When Pb2ScTaO6 (space group P4/mmm) is calculated with HSE03, the theoretical lowest direct bandgap is 2.893 eV. We ran PBE0@PBE on Ge3SiO8 (space group Cmmm, No. 65) (+1.5% equibiaxial strain in (100), other strain components zero) and found that its theoretical lowest direct bandgap is 4.011 eV. When wurtzite AlP (space group P63mc) is calculated with PBE0@PBE, the theoretical lowest direct bandgap is 3.811 eV. When AlP (F-43m) is measured, the smallest direct gap is 3.6 eV (298 K, at zone centre). When Mg3ZnS2Se2 (space group I4/mmm, No. 139) is calculated with HSE06@PBE, the theoretical lowest direct bandgap is 2.025 eV. When a sheet of Ga2Te2ClI is calculated with PW91, the theoretical lowest direct bandgap is 1.819 eV. We ran PBE0@PBE on hexagonal ZnTe (space group P63mc, No. 186) and found that its theoretical lowest direct bandgap is 3.151 eV. Experiment gives ZnTe (P63mc) a band gap of 2.3 eV (nanostructure, micro-photoluminescence of single nanowires at room temperature). When CaSrZr2O6 (space group Amm2, No. 38) is calculated with HSE06@PBE, the theoretical lowest direct bandgap is 5.866 eV. When SnSiO4 (space group Cmmm, No. 65) ((001) in-plane biaxial strain of -0.5%) is calculated with LDA, the theoretical lowest direct bandgap is 2.499 eV. We ran GW (G₀W₀@PBEsol) on PbFCl-type YOCl and found that its theoretical lowest direct bandgap is 6.859 eV. When SbSI (space group P21/m, No. 11) (ε_[100] = -0.5%, uniaxial) is calculated with PBE+D3(BJ), the theoretical lowest direct bandgap is 1.502 eV. When unstrained SbSI (phase not stated) is measured, the smallest direct gap is 2.03 eV (thermoabsorption). When zincblende GaN (3 GPa) is calculated with B3LYP, the theoretical lowest direct bandgap is 3.317 eV. Measurements on GaN (zincblende, F-43m) at ambient pressure find a band gap of 3.3 eV (0 K, direct). We ran HSE06 on In5GaP6 (space group Pm, No. 6) and found that its theoretical lowest direct bandgap is 1.329 eV.